DFT results

When tetragonal La3Ac in I4/mmm is calculated with r2SCAN, the magnetic moment is 0.00 μB/atom.
When tetragonal ordered CdTe0.5S0.5 in I-42d (temperature: 300) is calculated with r2SCAN+rVV10, the lattice thermal conductivity in its best direction at 300 K by the Boltzmann equation in r2SCAN is 3.81 W/(m K), the mean lattice thermal conductivity with one isotope of each element at 300 K by the Boltzmann equation in r2SCAN is 3.82 W/(m K), the share of the heat-carrying phonons' scattering that is by four-phonon collisions at 300 K by the Boltzmann equation in r2SCAN is 25.3 %, the free path beyond which half of the heat is carried at 300 K by the Boltzmann equation in r2SCAN is 148.1 nm, the lattice thermal conductivity along a at 300 K by the Boltzmann equation in r2SCAN is 3.77 W/(m K) and the lattice thermal conductivity along b at 300 K by the Boltzmann equation in r2SCAN is 3.77 W/(m K).
We ran r2SCAN on orthorhombic Sc6Cu2In in Immm and found that its formation energy is -0.27 eV/atom.
We ran r2SCANh on orthorhombic Ca23ZnTi4O32 in Cmmm and found that its formation energy is -3.22 eV/atom.
When Sr2Zn2Al in Immm is calculated with derived from r2SCAN, and from the RPA on the lowest face (on RPBE's orbitals, with r2SCAN's relaxation), the ratio of shear modulus times atomic spacing to surface energy by the RPA is 9.4.
We ran HSE06 on orthorhombic Y3AlS6 in Cmc2_1 and found that its bulk modulus in HSE06 is 69 GPa, its shear modulus in HSE06 is 32 GPa and its Young's modulus in HSE06 is 84 GPa.
We ran r2SCAN on the Fe-langasite Sr3Fe3TaSi2O14(11-20) surface (remark: may be polar) and found that its surface energy is 1.15 J/m2.
When cubic La3SnO in Pm-3m is calculated with r2SCAN+rVV10, the shear modulus is 39 GPa and the Young's modulus is 100 GPa.
We ran r2SCAN+rVV10 on 2H-GaSb and found that its flatness of the equilibrium shape is 1 and its mean surface energy of the equilibrium shape is 0.65 J/m².
We ran r2SCAN on wurtzite MgTe and found that its volume is 33.8 Å³/atom. In experiments on it, the volume is 33.00 Å³/atom (diffraction).
We ran r2SCAN on wurtzite-stannite Cu2MgSiSe4 and found that its bulk modulus is 65 GPa.
We ran r2SCAN+U+rVV10 on rhombohedral SrNi2(AsO4)2 in R-3 and found that its bulk modulus is 83 GPa.